{"formula": "triclinic Ba₇Sr₆Hg(O₂)₁₄", "sg": "P1̄", "case": "start: r²SCAN", "xc": "GW (G0W0@r²SCAN)", "calculated bandgap energy [eV]": 4.08}
{"formula": "NaBa3GaAs2Te2", "sg": "P21/c", "xc": "r²SCAN+rVV10", "ρ_calc [g/cc]": 4.94, "E_hull (compound itself excluded from the hull) [meV per atom]": 45, "E_coh per atom [eV per atom]": 3.82}
{"formula": "hexagonal CsLa₂Te₃", "sg": "P6₃/mmc", "xc": "r²SCAN+rVV10", "total magnetic moment per atom [μB/atom]": 0.00}
{"formula": "hexagonal Li₂O₂", "measured": "bulk modulus 94.77 GPa (powder, synchrotron XRD in a diamond anvil cell to 57 GPa)", "xc": "r2SCAN meta-GGA", "K0 [GPa]": 81}
{"formula": "tetragonal CsNiO₂", "sg": "I4̄2d", "case": "ion: O, by: vacancy, directions: 3", "xc": "a search for hops corrected in HSE06 (with a learned potential, which alone relaxed some or all structures)", "HSE06 migration energy for three-dimensional vacancy-mediated O diffusion [eV]": 0.60}
{"formula": "orthorhombic Ni₃Hg₂Sn", "sg": "Fmm2", "xc": "r2SCAN meta-GGA", "cell volume per atom [Å3/atom]": 17.0}
{"formula": "rhombohedral Sc₃Ti₄WN₈", "sg": "R3̄m", "case": "(011̄2) facet", "xc": "RPA, on RPBE's structures", "CO adsorption energy (RPA) [eV]": -1.31}
{"formula": "orthorhombic Ta₂Si₃As", "sg": "Cmcm", "case": "(010) facet", "xc": "r2SCAN meta-GGA", "E_ads(H) from r2SCAN [eV]": -0.04, "E_ads(S) from r2SCAN [eV]": 0.21, "r2SCAN adsorption energy of H relative to that of S [eV]": -0.25}
{"formula": "trigonal Y₂Zr₄C₃N₃", "sg": "P3̄m1", "xc": "r2SCAN meta-GGA", "ρ_calc [g/cc]": 6.42, "E_hull (compound itself excluded from the hull) [meV per atom]": 3, "E_coh per atom [eV per atom]": 7.19, "density of states at the Fermi level [per eV per atom]": 0.13}
{"formula": "orthorhombic LiAl₂O₂N", "sg": "Cmc2₁", "xc": "r²SCAN+rVV10 for the defects, against the other code's G0W0 band edges", "Fermi-level limit for hole doping measured upward from the one-shot GW valence band top [eV]": 2.78, "n-type Fermi-level limit below the G₀W₀ conduction band edge [eV]": 0.49}
{"formula": "monoclinic In₂₂TcSiAs₈Te₂₄", "sg": "Cm", "xc": "r²SCAN+rVV10", "cell volume per atom [Å3/atom]": 33.2}
{"formula": "tetragonal HgCdZn₂Te₄", "sg": "I4̄", "xc": "G0W0 with spin-orbit coupling", "calculated bandgap energy [eV]": 1.31}
{"formula": "Hf3Pb2B4", "sg": "P-6m2", "xc": "r2SCAN meta-GGA", "ρ_calc [g/cc]": 11.89, "E_coh per atom [eV per atom]": 6.18, "density of states at the Fermi level [per eV per atom]": 0.387}
{"formula": "orthorhombic Ta₃Au₂B₄", "sg": "Immm", "xc": "r2SCAN meta-GGA", "total magnetic moment per atom [μB/atom]": 0.00}
{"formula": "trigonal La₂SbF₃", "sg": "P3̄m1", "xc": "r²SCAN+rVV10", "calculated bandgap energy [eV]": 1.14}
{"formula": "tetragonal La₂SbN", "sg": "P4/nmm", "xc": "r²SCAN+rVV10", "calculated bandgap energy [eV]": 0.00}
{"formula": "cubic Zn₁₅GeS₁₆", "sg": "I4̄3m", "case": "(110) facet", "xc": "r2SCAN meta-GGA", "remark": "perhaps lowered by a distortion", "surface energy per unit area [J/m2]": 0.68}
{"formula": "TlCu4Au3O12", "sg": "Im-3", "xc": "r2SCAN meta-GGA", "cell volume per atom [Å3/atom]": 10.4}
{"formula": "ErNi2Al", "sg": "P63/mmc", "xc": "r2SCAN meta-GGA", "K0 [GPa]": 102}
{"formula": "cubic Laves phase YRh₂", "xc": "r2SCAN meta-GGA", "K0 [GPa]": 167}
{"formula": "rhombohedral Pd₅Pt₃As₁₆", "sg": "R3̄", "xc": "r²SCAN+rVV10", "ρ_calc [g/cc]": 8.91, "E_hull (compound itself excluded from the hull) [meV per atom]": 0, "E_coh per atom [eV per atom]": 4.18, "density of states at the Fermi level [per eV per atom]": 0.04}
{"formula": "KAl11O16(OH)2", "sg": "R-3m", "xc": "r2SCAN meta-GGA", "ρ_calc [g/cc]": 3.30, "E_hull (compound itself excluded from the hull) [meV per atom]": 20, "E_coh per atom [eV per atom]": 6.04}
{"formula": "tetragonal Li₂Ru₄Ga₃", "sg": "I4/mmm", "xc": "r²SCAN+rVV10", "ρ_calc [g/cc]": 8.44, "E_hull (compound itself excluded from the hull) [meV per atom]": 207, "E_coh per atom [eV per atom]": 4.41, "density of states at the Fermi level [per eV per atom]": 0.67}
{"formula": "Na5WSbSe2S6", "sg": "I-4", "case": "ion: Na, by: vacancy, directions: 1", "xc": "r²SCAN (on a learned potential's structures, which DFT didn't relax again where its forces were small, with any size correction from that potential's own relaxations)", "Na vacancy migration barrier along the lowest-energy path [eV]": 0.17}